DFT results

* cubic ScCu₂In in #225, keeping the TiCu₂In lattice: GGA-PBEsol density of states within about 0.2 eV of the Fermi level 0.341 states/eV per atom, mean Fermi velocity 6.059 10⁵ m/s, shear modulus (Hill average) 65.41 GPa, Young's modulus (Hill average) 171.8 GPa, elastic constant C11 198.2 GPa, elastic constant C12 131.4 GPa
* Al3P2Sb in I-4m2, on the lattice of Ga3P2Sb: TASK (remark: doubtful) mean electron effective mass 0.35 electron masses
* zinc-blende BP in #216: LDA hole mass (harmonic mean over directions) 0.284 m_e
* CoRh2Al3 in P-3m1: GGA-PBEsol formation energy -0.92 eV per atom
* tetragonal PtAgCu₂ in #119: GGA-PBE volume 14.5 Å³ per atom
* cubic Ca₃NSb in #221: TASK hole mass (harmonic mean over directions) 0.274 m_e
* trigonal Nb₂C in #164: GGA-PBEsol resistivity at 300 K 34.7 μΩ cm [experimental value: Nb2C (hcp, P63/mmc): resistivity = 65 μΩ cm (298 K)]
* Si: GGA-PBEsol bulk modulus 94 GPa [experimental value: bulk modulus = 98 GPa (diamond)]
* rock-salt SrSe in #225, strained +4.5% in shear between [001] and [110]: GGA-PBEsol shear modulus (Hill average) 29.14 GPa, Young's modulus (Hill average) 72.04 GPa, energy relative to the unstrained cell 4.026 meV/atom, shear stress 0.964 GPa, Poisson's ratio (Hill average) 0.236
* zircon-type LuPO₄ in #141: GGA-PBEsol shear modulus (Hill average) 72.13 GPa, Young's modulus (Hill average) 187.7 GPa, elastic constant C11 293.9 GPa, elastic constant C12 32.75 GPa, elastic constant C13 104.2 GPa [experimental value: shear modulus = 73.3 GPa (Hill average of elastic constants measured by Brillouin scattering), Young's modulus = 192.1 GPa (Hill average of elastic constants measured by Brillouin scattering), C11 = 320 GPa (Brillouin scattering), C12 = 36 GPa (Brillouin scattering), C13 = 115 GPa (Brillouin scattering)]
* fcc Ca in Fm-3m, at 1.5 GPa: r2SCAN+D3(BJ) (remark: doubtful: the average over energy may be far from the value at the Fermi level itself, and can even change the other way) density of states within about 0.2 eV of the Fermi level 1.170 states/eV per atom
* Cu2ScGaO4 in R-3m, 1 + 1 superlattice: LDA (remark: doubtful: it includes the strain energy of another functional's geometry) formation energy -2.05 eV per atom
* CuAu-ordered Ga2AsSb in P-4m2: PBE0 calculated band gap 1.33 eV [experimental value: GaAs0.5Sb0.5 (alloy, F-43m): band gap = 0.81 eV]
* AlN, biaxial ε∥ = +0.5%, (101̄0) plane: PBE+D3(BJ) mean electron effective mass 0.31 electron masses
* EuGe2-type SrGe₂: GGA-PBEsol (remark: without LO-TO splitting) highest zone-center phonon frequency 222 cm⁻¹
* tetragonal RuCuAl₄ in #97: GGA-PBEsol volume 15.1 Å³ per atom